Ni$_{5}$SnP (P4/mmm, no. 123) by DFT-r2SCAN => volume 12.1 Å³/atom
TaTi$_{3}$V$_{6}$W$_{2}$ (R$\bar{3}$m, no. 166), R$\bar{3}$m-type order, 50% pairs of dissimilar atoms by SevenNet-l3i5 (machine-learned potential) => volume 15.6 Å³/atom
ZrCrNi$_{4}$Te$_{6}$ (Pm, no. 6) by rev-vdW-DF2 => volume 22.6 Å³/atom
C2Cl4N3P (Cmcm), -0.75% biaxial strain in the (010) plane by r²SCAN+D3(BJ) => volume 19.1 Å³/atom
Ca$_{2}$PdAu$_{3}$Ga$_{2}$ (P3m1, no. 156) by HSEsol+SOC => volume 19.7 Å³/atom
Au$_{2}$HgGeS$_{4}$ (I$\bar{4}$2m, no. 121) by DFT-r2SCAN => volume 22.8 Å³/atom
In5C3N (P63mc), -0.75% biaxial strain in the (10-10) plane by vdW-DF2 => volume 18.6 Å³/atom
TaCoTe2 (P21/c), at 3 GPa by r²SCAN+D3(BJ) => volume 20.9 Å³/atom [expt.: TaCoTe2 (P21/c) at ambient pressure: volume = 22.21 Å³/atom (298 K, diffraction)]